DFT results

Calculations on trigonal Au3AsS3 in P-3m1 with HSE yield a calculated smallest direct gap of 2.52 eV.

With HSE, we obtain for spinel ZnIn2O4 a calculated smallest direct gap of 2.97 eV and a calculated SOC-corrected band gap of 2.95 eV.

With HSE, we obtain for Y3TaO7 in C2221 a calculated smallest direct gap of 5.43 eV.

Calculations on rhombohedral magnesium gallium oxide (MgGa12O19) in R-3 with HSE yield a calculated smallest direct gap of 4.17 eV and a calculated SOC-corrected band gap of 4.14 eV.

With HSE, we obtain for cinnabar-type HgSe a calculated smallest direct gap of 1.49 eV. Experimentally, HgSe (F-43m) has a band gap of 0.0 eV (zero-gap material).

Calculations on trigonal calcium antimonide (Ca3Sb2) in P-3m1 with r2SCANh yield a calculated smallest direct gap of 2.40 eV, a D_calc of 3.55 g cm⁻³ and a decomposition energy ΔE_d (compound minus competing phases) of 20 meV atom⁻¹.

With HSE, we obtain for Be2SeS in I-42d a calculated smallest direct gap of 3.67 eV, a D_calc of 3.43 g cm⁻³ and a decomposition energy ΔE_d (compound minus competing phases) of 10 meV atom⁻¹.

Calculations on tetragonal CeSiO4 in I41/amd with HSE yield a calculated smallest direct gap of 3.39 eV, a calculated SOC-corrected band gap of 3.24 eV, a D_calc of 5.14 g cm⁻³ and a decomposition energy ΔE_d (compound minus competing phases) of 23 meV atom⁻¹.

Calculations on monoclinic KB3Se5 in P21 with r2SCAN+rVV10 yield a calculated smallest direct gap of 2.68 eV.

With HSE, we obtain for trigonal zirconium molybdenum oxide (ZrMo2O8) in P-3m1 a calculated smallest direct gap of 4.69 eV.

Calculations on orthorhombic Be2SiO4 in Pmn21 with HSE yield a calculated smallest direct gap of 8.12 eV. As measured, Be2SiO4 (R-3) has a band gap of 8.5 eV (single crystal, 300 K, estimate from VUV reflection and luminescence excitation spectra).

Calculations on orthorhombic lanthanum zirconium selenide (La2ZrSe5) in Pnma with HSE yield a calculated smallest direct gap of 1.41 eV.